Task: estimate the rVV10 result for C12H28NiP2Se4 (P2_1/c) (at 1.5 GPa) (remark: doubtful).
Answer: harmonic mean of the directional hole effective masses 9.240 m₀

Task: estimate the revTPSS result for MnAg3 (Pm-3m) (on the lattice of MnPt3).
Answer: magnetic moment per atom 1.06 Bohr magnetons per atom

Q: What does r²SCAN give for Fe5Ga (P-3m1)?
A: The formation energy is -0.10 eV atom⁻¹.

Q: What does PET-MAD-S 1.6 (machine-learned potential) give for Cu2ZnGeSe4 (C2)?
A: The V/N is 21.8 Å³ per atom.
In the lab, Cu2ZnGeSe4 (I-42m) shows a volume of 21.73 Å³/atom (diffraction).

Task: estimate the LDA result for Ni4Cu3Zn (I4/mmm) (-2.4% biaxial strain in the (100) plane) (remark: doubtful: the average over energy may be far from the value at the Fermi level itself, and can even change the other way).
Answer: near-Fermi-level density of states (DOS, window half-width ≈ 0.2 eV) 1.103 states/eV per atom

Task: estimate the LDA result for dry ice (carbon dioxide) (remark: doubtful).
Answer: harmonic mean of the directional hole effective masses 5.259 m₀

Q: What does HSE give for Mn2P2O7 (P21/c)?
A: The max. atomic spin moment m_s is 4.624 Bohr magnetons.

Task: estimate the MS0 result for Ti6W5Rh (Immm).
Answer: near-Fermi-level density of states (DOS, window half-width ≈ 0.4 eV) 1.191 states/eV per atom

Task: estimate the GGA-PBEsol result for KLiNb2S6 (R3) (+2% biaxial strain in the (10-10) plane).
Answer: harmonic mean of the directional hole effective masses 0.659 m₀, strain energy per atom 2.783 meV atom⁻¹ and average in-plane stress (tensile positive) 0.944 GPa

Task: estimate the GGA-PBEsol result for Ti4CoHg (P4/mmm).
Answer: formation energy -0.24 eV atom⁻¹

Task: estimate the AM05 result for indium monotelluride-II.
Answer: V/N 29.8 Å³ per atom
In experiments on it, the volume is 29.22 Å³/atom (diffraction).

Task: estimate the v2-sregTM result for Fe2PtNi9 (P4/mmm).
Answer: magnetic moment per atom 1.00 Bohr magnetons per atom